1. VAg4 (space group C2/m): DFT-PBEsol net magnetic moment 0.0 μB/atom
2. Ag4Se3 (space group I41/amd): MACE-MPA-0 (machine-learned potential) volume 29 Å³/atom
3. K4IClBr2 (space group I-4), +2.25% biaxial strain in the (001) plane: WC computed smallest direct gap 4.126 eV
4. ZrSnO4 (space group I-4m2): rSCAN (remark: doubtful: it includes the strain energy of another functional's geometry) formation energy -2.8 eV/atom
5. Ca2RuRhGe2 (space group P-4m2): PET-OMat-S (machine-learned potential) volume 21 Å³/atom
6. ceria (CeO2) (space group Fm-3m), -3% biaxial strain in the (110) plane: r2SCAN0+SOC computed band gap 4.6 eV; vs measured: unstrained CeO2 (fluorite, Fm-3m): band gap 3.25 eV (powder, diffuse reflectance)
7. ZrPd2Zn3 (space group P4mm): MACE-MPA-0 (machine-learned potential) shear modulus (Hill average) 28.05 GPa, Young's modulus (Hill average) 77.13 GPa, elastic constant C11 110.5 GPa, elastic constant C12 101.1 GPa, elastic constant C13 92.56 GPa, elastic constant C33 133.1 GPa
8. TiCuCoAl (space group F-43m): DFT-HSE06 (remark: doubtful: a missing or small moment may come from starting with too little spin, or none) volume 13 Å³/atom
9. In2Al2N3P (space group P3m1): DFT-HSE06 lowest optical phonon at the zone centre (negative if imaginary) 32.83 cm⁻¹
10. Ta3NbV2C6 (space group P3m1): TPSS volume 11 Å³/atom
11. Ca2Rh3As (space group R-3m): PET-OMAD-S (machine-learned potential) lowest optical phonon at the zone centre (negative if imaginary) 98.20 cm⁻¹
12. VAuGa (space group P-62m), in the unit cell of VIrGa: DFT-HSE06 computed band gap 0.0 eV
13. Li4HfS4 (space group I-42m): SevenNet-l3i5 (machine-learned potential) formation energy -1.4 eV/atom
14. RbAg3Te2 (space group P-3m1), +0.8% biaxial strain in the (0001) plane: rMS-RPBEl volume 41 Å³/atom; vs measured: unstrained RbAg3Te2 (C2/m): volume 28.47 Å³/atom (diffraction)
15. AgCuGa2O4 (space group P-6m2), under 3 GPa: PBEsol+U volume 11 Å³/atom
16. Cd5HgSTe5 (space group P3m1): DFT-r2SCAN density 5.904 g/cm³, mean distance to the nearest neighbour 2.763 Å, lattice constant a 4.561 Å, lattice constant c 22.36 Å, mean distance from the Hg site to its 4 nearest neighbours 2.827 Å
17. chalcopyrite CuInS2 (space group I-42d): PET-OMat-S (machine-learned potential) volume 22 Å³/atom; vs measured: volume 21.04 Å³/atom (diffraction)
18. VTiTaO6 (space group P42nm): DFT-r2SCAN (remark: doubtful) mean electron effective mass 1.97 m_e
19. MgSn2HgS4 (space group P2/m): DFT-r2SCAN bulk modulus 66 GPa
20. SrMgPCl (space group P3m1): PET-OMAD-S+D3(BJ) (machine-learned potential) lowest optical phonon at the zone centre (negative if imaginary) 129.0 cm⁻¹, mean lattice thermal conductivity at 300 K 6.160 W/(m K), lattice thermal conductivity across the c axis at 300 K 7.259 W/(m K), lattice thermal conductivity along the c axis at 300 K 3.960 W/(m K), mean lattice thermal conductivity at 300 K with a single isotope of each element 6.231 W/(m K)
21. CSe2 (space group R-3c): r2SCAN+rVV10 computed band gap 2.4 eV
22. CuGe2Bi3 (space group Imm2): PET-MAD-S 1.6 (machine-learned potential) volume 31 Å³/atom
23. Ba2ZnAl (space group R3m): DFT-PBEsol (remark: without LO-TO splitting) highest zone-center phonon frequency 242 cm-1
24. RbAgF2 (space group R-3m): DFT-PBEsol formation energy -1.8 eV/atom
25. Zn3AgCu2 (space group P4/mmm): DFT-HSE06 (remark: doubtful: it relaxed to a cell whose proportions differ from the given one's by over 8%) lowest optical phonon at the zone centre (negative if imaginary) 84.21 cm⁻¹
26. TaWS2Te2 (space group P3m1): DFT-HSE06 computed band gap 0.0 eV
27. GaGeAs (space group R-3m): DFT-r2SCAN computed smallest direct gap 0.439 eV
28. CdZnAl4O8 (space group R3m): DFT-PBEsol computed smallest direct gap 2.360 eV
29. MgY3GaSi (space group I4/mmm): DFT-HSE06 computed band gap 0.0 eV
30. TiVW2 (space group F-43m): DFT-r2SCAN density 12.67 g/cm³, mean distance to the nearest neighbour 2.708 Å, lattice constant a 6.253 Å, mean distance from the Ti site to its 8 nearest neighbours 2.708 Å
31. VRu2 (space group Immm): DFT-PBEsol volume 13 Å³/atom
32. Ba3V2O8 (space group R-3m), -0.5% biaxial strain in the (0001) plane: PET-OMat-S (machine-learned potential) energy relative to the unstrained cell 0.285 meV/atom, mean in-plane stress, positive in tension -0.553 GPa